First-principles data

Crystal  Space group  Case  Functional  Result  experiment
rhombohedral aluminum carbide  -  -  TM  theoretical widest gap near the Fermi level 1.274 eV; theoretical gap between filled and empty levels 1.274 eV  band gap = 2.3 eV (single crystal, optical absorption)
ScTaFe4  F-43m  hafnium-on-tantalum substitution, 1 in 4  PBEsol  density of states within about 0.4 eV of the Fermi level 0.945 states/eV per atom; spin polarisation near the Fermi level -6.04 %; largest spin moment on one atom 1.708 μB  -